Computed values

r²SCAN gives L12 CoPt3(1 1 1) (t_film = 11.1 Å) (remark: doubtful) a magnetic moment of 0.77 μB/atom.

r2SCAN+D3(BJ)+SOC predicts that Pd2Te3 (R-3) has a theoretical band gap of 0.00 eV.

r²SCAN gives the (100) surface of BaMnP (P4/nmm) (7.5 Å film) a theoretical band gap of 0.00 eV.

PBEsol gives KNO2(0 1 0) (P2_1/c) (t_film = 4.8 Å) an electron affinity of 2.58 eV.

HSE06 gives a sheet of ScAgP2Se6 an ionization potential of 6.37 eV.

r²SCAN gives a neutral Si vacancy in BaCaGa2Si2 (P6_3/mmc) (36-atom supercell, elemental reference states) a formation energy of 1.71 eV.

PBEsol gives a neutral Te vacancy in TeO3 (P6_322) (periodic cell with 48 atoms) a theoretical gap between filled and empty levels of 0.000 eV.

HSE12 predicts that Ag replacing Ir in Ca3Ir4Si4 (I-42m) (1 of 12 replaced) has a density of states within about 0.4 eV of the Fermi level of 0.266 states/eV per atom.

PBEsol+DMFT predicts that Y15RuO24 (R-3) has a largest lasting moment of a d shell in the paramagnet of 0.985 μB and a largest instantaneous moment of a d shell of 1.384 μB.

PBEsol+DMFT gives Nb2Mn3Al (P6_3/mmc) a largest lasting moment of a d shell in the paramagnet of 0.894 μB, a largest instantaneous moment of a d shell of 2.172 μB and a mass enhancement of the quasiparticles of 1.876.

SCAN+rVV10 predicts that CaV2O5 (P21/m) has a largest spin moment on one atom of 0.986 μB.

DD-PBE0 gives Cd replacing Zn (site 4 of 4) in MgZn2O3 (Pm) (1 of 16 replaced) a theoretical widest gap near the Fermi level of 3.867 eV and a theoretical gap between filled and empty levels of 3.867 eV. As measured, MgZn2O3 (alloy, P63mc) has a band gap of 3.99 eV (film, optical transmission).

r²SCAN predicts that Hf4Zr2S3 (P-1) has a transverse speed of sound in a polycrystal of 2.595 km/s and an elastic Debye temperature of 319.8 K.

HSE06 predicts that a thin film exposing the (110) face of PtPdTe4 (~12 Å thick, indexed on the ordered crystal's axes, outermost Te replaced by Se) has a theoretical band gap of 0.00 eV.

r²SCAN gives Mg2CuNiGe2(0 1 0) (Ibam) (t_film = 12.3 Å) a mean distance to the nearest neighbour of 2.527 Å, a distance between the film's outermost nuclei of 9.845 Å and a shortest distance between two atoms of 2.412 Å.

r²SCAN predicts that a neutral Al vacancy in In3Al2N5 (Imm2) (30-atom supercell, elemental reference states) has a formation energy of 9.00 eV.

r²SCAN predicts that Cu2FeAlO4(10-10) (P-3m1) (t_film = 7.3 Å) has a mean distance to the nearest neighbour of 1.850 Å, a distance between the film's outermost nuclei of 6.901 Å and a shortest distance between two atoms of 1.807 Å.

HSE06 gives As replacing Te (next to 3 Cd and 1 Mg) in MgCd3S3Te (Cm) (1 of 4 replaced) (remark: doubtful: a missing or small moment may come from starting with too little spin, or none) a theoretical widest gap near the Fermi level of 1.026 eV and a theoretical gap between filled and empty levels of 0.000 eV.

SG4 predicts that a neutral Te vacancy (site 2 of 2) in Y6Si2PTe3 (C2/m) (36-atom supercell, elemental reference states) (remark: doubtful: it includes the strain energy of another functional's geometry) has a formation energy of 3.87 eV.

r²SCAN gives a thin film exposing the (110) face of TiCoNiCu (thickness ≈ 8 Å, Al substituted for the outermost Cu) a density of states within about 0.2 eV of the Fermi level of 0.443 states/eV per atom.

BEEF-vdW gives Ta4W5 (I4/mmm) (remark: doubtful: it includes the strain energy of another functional's geometry) a formation energy of -0.06 eV/atom.

HSE06 gives Ga6P3As2Sb (Pmm2) a theoretical widest gap near the Fermi level of 1.403 eV and a theoretical gap between filled and empty levels of 1.403 eV.

HSE06 predicts that Hf replacing Ti in TiPtCu4 (F-43m) (1 of 4 replaced) has a substitution energy of -0.83 eV.

HSE06 gives Ag2ZnSi2 (C2/m) a volume of 18.1 Å³/atom.